orthorhombic GeSe by BEEF-vdW -> mean atomic volume 26.2 Å³ per atom [experiment: volume 22.91 Å³/atom (diffraction)]
RbZn₂BO₃Cl₂ in R32 by DFT (LDA) -> mean atomic volume 20.2 Å³ per atom
ordered In₀.₅Al₀.₅P₀.₅As₀.₅ in R3m, biaxially strained by +0.5% in the (0001) plane by DFT-PBEsol -> mean atomic volume 24.3 Å³ per atom
GeHf₃O₈ in P2/m by PET-OMAD-S (machine-learned potential) -> mean atomic volume 11.6 Å³ per atom
Cu6AuAl in P-6m2 by PET-OMAD-S (machine-learned potential) -> mean atomic volume 12.5 Å³ per atom
Zr₂V₂CN₃ in Cmmm by DFT-HSE06 -> mean atomic volume 10.6 Å³ per atom
HfTa₂WO₁₀ in P4mm by DFT-PBEsol -> mean atomic volume 14.3 Å³ per atom
GeSi2N4 in Fd-3m, at 7.5 GPa by mBEEF -> mean atomic volume 8.5 Å³ per atom
ordered CuGa₀.₅Al₀.₅Se₀.₅S₁.₅ in P1 by DFT-r2SCAN -> mean atomic volume 19.2 Å³ per atom
TaAsP in P-1 by r2SCAN+D3(BJ)-ATM -> mean atomic volume 16.9 Å³ per atom
CdIn₂GeO₆ in R-3 by PBEsol+D3 -> mean atomic volume 12.2 Å³ per atom
Ti₂Ag in I4/mmm, -1.5% strain applied along the [001] axis by LAK -> mean atomic volume 18.0 Å³ per atom
BaSb₂B₂O₇ in R32 by AM05 -> mean atomic volume 13.8 Å³ per atom
K2SeS in P63mc by r2SCAN+D3(BJ) -> mean atomic volume 30.9 Å³ per atom
ordered Cd₀.₅Hg₀.₅Te in P-4m2 by DFT-r2SCAN -> mean atomic volume 35.4 Å³ per atom
ScCu4ZnAl2 in P4/mmm by r2SCAN+SOC -> mean atomic volume 13.8 Å³ per atom
B8 BaO, biaxially strained by -2% in the (11-20) plane by rigid-ion Morse (force field) -> mean atomic volume 20.5 Å³ per atom
ZnTlAsSe in R3m by DFT-r2SCAN -> mean atomic volume 26.9 Å³ per atom
ordered BaS₀.₂Se₀.₈ in Immm by PET-OMat-S (machine-learned potential) -> mean atomic volume 36.6 Å³ per atom
AgAl₅ in Pmmm by mBEEF -> mean atomic volume 16.1 Å³ per atom
MoPt₂Ni in P4/mmm by HSE12s (remark: doubtful) -> mean atomic volume 14.7 Å³ per atom
ordered Mg₀.₂₅Hg₀.₂₅Zn₀.₅Te in I-4 by PET-OMat-S (machine-learned potential) -> mean atomic volume 32.5 Å³ per atom
SnGeSi₄ in P3m1 by PET-OMAD-S (machine-learned potential) -> mean atomic volume 22.6 Å³ per atom
Mg₂YPt₂ in I4/mmm by MACE-MPA-0 (machine-learned potential) -> mean atomic volume 20.2 Å³ per atom